compound; space group; method; formation energy [eV per atom]; measured
BaPbLuTaO6; R3; DFT-r2SCAN; -3.04; -
Bi₂MgO₂F₄; Pbca, #61; DFT-HSE06; -2.41; -
Li₂MgTi₄Pt₄In₄; P4̄2m, #111; DFT-r2SCAN; -0.71; -
InTa₃O₈; Cm, #8; DFT-HSE06; -2.59; -
Dy₃Er₃Pb₂B₂; Pmmm, #47; DFT-r2SCAN; -0.56; -
W₂SiSe₂S₄; P3̄m1, #164; optB86b-vdW; -0.68; -
VMo₃O₁₁F; P1, #1; r²SCAN+U; -2.03; -
LiCuSi; Pnma; DFT-r2SCAN; -0.16; -
SnSbSeSF; C2/m, #12; HSE06+D3; -0.90; -
wurtzite BP; -; DFT-r2SCAN; -0.47; BP (F-43m): formation enthalpy -115.5 kJ/mol, or -0.5984 eV/atom (298 K, fluorine combustion calorimetry)
Ni₁₁O₁₂; C2/m, #12; r²SCAN+U; -1.16; -
LiAlSiS₄; I4̄, #82; r²SCAN+rVV10; -1.16; -
Cu₃S₄; Fd3̄m, #227; DFT-r2SCAN; -0.10; -
Na₂InIrS₄; R3̄m, #166; DFT-r2SCAN; -0.97; -
SiPN₃; Cc, #9; DFT-r2SCAN; -0.81; -
Sc₁₂C₅S₇; P2/m, #10; DFT-r2SCAN; -1.67; -
Ir₄ZnGa₂Ge₃; P2₁2₁2, #18; DFT-r2SCAN; -0.38; -
La₂TaVO₈; Cm, #8; DFT-r2SCAN; -3.31; -
Sc₆SeS₅; P3̄m1, #164; DFT-r2SCAN; -2.06; -
trirutile ZnTa₂O₆; -; r²SCANh; -2.81; -
NaAlO₂; P6₃/mmc, #194; DFT-r2SCAN; -2.77; NaAlO2 (Pna21): formation enthalpy -1133 kJ/mol (298 K)
Ba₃Dy₂Ag₂O₅Te₂; Cmcm, #63; r²SCAN+rVV10; -2.59; -
BiVO₄; P2₁/c, #14; DFT-r2SCAN; -2.04; -
Pt₂PI; P4̄m2, #115; DFT-r2SCAN; -0.21; -